Benchmark for beta-Li5AlO4

Volume: calculated: DFT-HSE06 9.19 Å³/atom; PET-MAD-S 1.6+D3(BJ) (machine-learned potential) 8.994 Å³/atom; DFT-PBEsol 9.25 Å³/atom; rigid-ion Morse (force field) 9.322 Å³/atom; DFT-r2SCAN 9.2 Å³/atom; DFT-PBE 9.51 Å³/atom | lab: 9.35 Å³/atom (diffraction)